Simulation summary

DFT (LDA) predicts that La2CCl2 in P-3m1 has a hole effective mass (harmonic mean over directions) of 1.989 m_e. SevenNet-l3i5+D3(BJ) (machine-learned potential) gives SrAl2O4 in P21/m a formation energy of -3.09 eV atom⁻¹. Experiment gives SrAl2O4 (P21) a formation enthalpy of -2325 kJ/mol (298 K, Barin's thermochemical tables). vdW-DF-cx predicts that AgIn2F7 in R-3m has a formation energy of -2.23 eV atom⁻¹. MACE-MPA-0 (machine-learned potential) predicts that MnLa2C2 in I4/mmm has an incompressibility of 76 GPa. r²SCAN+rVV10 predicts that La2RhIn4Si2 in I4/mmm (remark: doubtful: it includes the strain energy of another functional's geometry) has a formation energy of -0.58 eV atom⁻¹. DFT (r2SCAN) predicts that GeC in P3m1 (at 20 GPa) has a (V − V_0)/V_0 of -8.420 %. DFT (r2SCAN) predicts that Cs2CuRhF6 in Fm-3m (remark: doubtful: two programs disagree under PBEsol) has an imaginary part of the refractive index at 589 nm of 1.252, a n at 193 nm of 2.330 and an imaginary part of the refractive index at 193 nm of 0.580. DFT-PBEsol gives CoPt2Ni5 in I4/mmm (-0.75% uniaxial strain along [001]) a net magnetic moment μ of 0.69 μB per atom. DFT (LDA) predicts that NaCdAsO4 in I-4 has an electron effective mass of 0.43 m_e. DFT (LDA) gives K2NiF4-type Ba2ZrO4 (+3% uniaxial strain along [001], other dimensions held) a calculated direct gap E_g,dir of 3.304 eV. hybrid DFT (HSE06) gives AgAlS2 in P42/m a crystal density of 2.710 g/cm^3, a mean nearest-neighbour distance of 2.298 Å, a lattice parameter a of 6.431 Å, a lattice parameter c of 5.896 Å and a ⟨d_NN⟩ (Ag site, 2-fold coordination) of 2.391 Å. Experiment gives AgAlS2 (chalcopyrite, I-42d) a density of 3.94 g/cm³. PBEsol0 gives LiYTi2O6 in R3 a calculated band gap E_g of 5.57 eV. hybrid DFT (HSE06) predicts that Ag7Ge in Fm-3m (+0.5% biaxial strain in the (001) plane) has a calculated band gap E_g of 0.00 eV. PET-OMat-S (machine-learned potential) gives Sn7S2Se2Te3 in C2/m a V/N of 29.1 Å³ per atom. MACE-MPA-0 (machine-learned potential) gives La6Al2NO in Fm-3m a lowest zone-center optical phonon frequency (negative if imaginary) of 22.80 cm^-1. DFT-PBEsol predicts that Li2YbYF8 in I-4 has a crystal density of 5.135 g/cm^3, a mean nearest-neighbour distance of 1.944 Å, a lattice parameter a of 5.127 Å, a lattice parameter c of 10.53 Å and a ⟨d_NN⟩ (Y site, 8-fold coordination) of 2.259 Å. MACE-MPA-0 (machine-learned potential) predicts that BaCu2Si in Pmmn has a lowest zone-center optical phonon frequency (negative if imaginary) of 55.68 cm^-1. DFT (r2SCAN) predicts that ordered Mg0.5Zn0.375Cd0.125Se in C2 (+3% uniaxial strain along [001]) has a V/N of 25.4 Å³ per atom. DFT (r2SCAN) predicts that CsRb2Ag3As2 in R-3m (-4.5% biaxial strain in the (0001) plane, other dimensions held) has a calculated direct gap E_g,dir of 1.247 eV. HSEsol predicts that Ag3RhCo6 in P3m1 has a calculated band gap E_g of 0.00 eV. WC gives CoPtV2Si4 in Pm a net magnetic moment μ of 0.03 μB per atom. rVV10 gives C9H8BrNS in P-1 (remark: doubtful) an electron effective mass of 3.75 m_e. r²SCAN+D3(BJ) predicts that CuAs2O6 in P-1 has a net magnetic moment μ of 0.11 μB per atom. mBJ predicts that LuScCu2O2Se2 in P4mm (-3% uniaxial strain along [110]) has a calculated direct gap E_g,dir of 2.174 eV.